Computed values

Compound; Space group; Method; Theoretical band gap [eV]; measured
P2Se; #11; M08-HX; 2.3; -
YTaN2O; Pmc21; GW (G₀W₀@PBEsol); 2.3; YTaN2O (alloy, Pnma): band gap = 2.1 eV (diffuse reflectance)